Calculated properties

PBE gives YSc2In2N5 [Imm2] a cell length a of 3.309 Å, a lattice parameter b of 4.712 Å, a unit-cell parameter c of 16.45 Å, a theoretical density of 6.197 g/cm^3, a mean NN distance of 2.301 Å and a smallest first-neighbour distance of indium of 2.317 Å.

WC predicts that Li16Sb2N8O [R-3] (at 9 GPa) has a calculated E_gap of 2.71 eV.

PBE gives a 2D form of SnBrI a hole effective mass (harmonic mean over directions) of 1.080 m_e.

PBEsol gives titanium monosilicide (TiSi) [Cmmm] (uniaxial strain ε = -2% along [001]) an electronic density of states near the Fermi level (within about 0.2 eV) of 0.592 states/eV per atom, an average v_F of 4.580 10⁵ m/s, an energy difference ΔE with respect to the unstrained lattice of 2.944 meV atom⁻¹ and an applied uniaxial stress (σ > 0 for tension) of -3.479 GPa.

PBEsol predicts that Nb2CO [R-3m] has an electronic density of states near the Fermi level (within about 0.2 eV) of 0.297 states/eV per atom and an average v_F of 7.260 10⁵ m/s.

PBEsol predicts that boron arsenide (BAs) [F-43m] (at the lattice parameters of BP) has a static dielectric constant κ of 9.7.

Stillinger-Weber (force field) predicts that ordered CdSe0.25Te0.75 [R3m] has a volume per atom of 32.3 Å^3/atom.

LAK predicts that TiCrNb2N4 [P3m1] (under 2.5 GPa) has an electronic density of states near the Fermi level (within about 0.2 eV) of 0.295 states/eV per atom, a spin polarization near the Fermi level of 13.54 % and a maximum local spin moment of 2.520 Bohr magnetons.

SevenNet-0 (machine-learned potential) predicts that YAlO3 [Imma] has a K_0 of 182 GPa. Measurements on YAlO3 (Pnma) find a bulk modulus of 204 GPa (room-temperature measured value quoted from Poirier).

LDA predicts that CdNiF4 [P4/mmm] (remark: not the ground state) has a volume per atom of 11.0 Å^3/atom.

PET-OMAD-S+D3(BJ) (machine-learned potential) predicts that HfZr3O8 [Cmmm] has a volume per atom of 12.4 Å^3/atom.

PET-OMat-S (machine-learned potential) gives Ru3Ni [P-6m2] (+3% (0001) biaxial strain, out-of-plane dimension fixed) (remark: without LO-TO splitting) an ω_max(Γ) of 250 cm⁻¹.

PBEsol predicts that MgZnSiO4 [Imma] (remark: doubtful) has a hole effective mass (harmonic mean over directions) of 2.250 m_e.

PBE predicts that rock-salt HfN [Fm-3m] (+1.2% biaxial strain in the (001) plane) has an electronic density of states near the Fermi level (within about 0.2 eV) of 0.304 states/eV per atom and an average v_F of 10.78 10⁵ m/s.

HSE06@PBE predicts that Ga4B3P7 [Cm] (uniaxial strain ε = +1.5% along [001]) has a calculated minimum vertical band gap of 1.473 eV.

LDA predicts that Li2ZrF6 [P-31m] has an electron effective mass of 3.84 m_e.